Simulation summary

Crystal	Symmetry	Case	Functional	Remark	Result	measured
Cd3Sb2S4Te2	R-3m, #166	-	HISS+SOC	-	calculated band gap 1.04 eV	-
Al2Hg	Fm-3m, #225	-	DFT (PBEsol)	-	density of states within about 0.4 eV of the Fermi level 0.259 states/eV per atom	-
AlBa3O4F	I4/mcm, #140	-	r2SCAN meta-GGA	without LO-TO splitting	highest zone-center phonon 701 cm⁻¹	-
ScPtPdZn	I-4m2	-	RPA@r2SCAN	-	formation energy -0.94 eV per atom	-
AuZrBeLi	F-43m, #216	-	DFT (PBEsol)	-	formation energy -0.28 eV per atom	-
β-gallium(II) sulfide	-	+3.6% shear strain between [1-100] and [0001]	HSE06+D3	-	calculated band gap 2.52 eV	unstrained GaS (2H beta layered hexagonal, P63/mmc): band gap 2.58 eV (300 K, optical absorption)
InAgPdMg	F-43m, #216	-	DFT-LDA	-	density of states within about 0.2 eV of the Fermi level 0.298 states/eV per atom; mean Fermi velocity 11.87 10⁵ m/s	-
Sn2Pb3HgTe6	C2/m, #12	-	SCAN+rVV10	doubtful: it includes the strain energy of another functional's geometry	formation energy -0.24 eV per atom	-
In2O3 (indium oxide)	Pbcn, #60	-3% biaxial strain in the (010) plane	HSE06 hybrid DFT	-	volume 11.8 Å³ per atom	unstrained In2O3 (R-3c): volume 12.61 Å³/atom (diffraction)
GaCoBa2	R3m, #160	on the lattice of Ba2PtGa	SevenNet-l3i5 (machine-learned potential)	without LO-TO splitting	highest zone-center phonon 124 cm⁻¹	-
AuMnTiHf	P4mm, #99	-	PET-OMat-S (machine-learned potential)	without LO-TO splitting	highest zone-center phonon 286 cm⁻¹	-
MgCd3SSe3	R3m	+2% biaxial strain in the (0001) plane	DFT (PBEsol)	-	volume 27.3 Å³ per atom	-
AgIrPt2	Pmmm, #47	-	r2SCAN meta-GGA	-	density of states within about 0.2 eV of the Fermi level 1.167 states/eV per atom; mean Fermi velocity 2.841 10⁵ m/s; Drude plasma energy (mean over directions) 5.360 eV; resistivity times mean free path, ρλ (mean over directions) 7.917 10⁻¹⁶ Ω m²	-
SnTiTe4	P2221, #17	-	PET-MAD-S 1.6 (machine-learned potential)	-	formation energy -0.38 eV per atom	-
ordered In0.5Ga0.5	Fd-3m, #227	-	TPSS	-	volume 22.5 Å³ per atom	-
ordered In0.25Ga0.25Al0.5Sb	P-4m2, #115	at 1 GPa	HSE06 hybrid DFT	-	calculated band gap 1.19 eV	-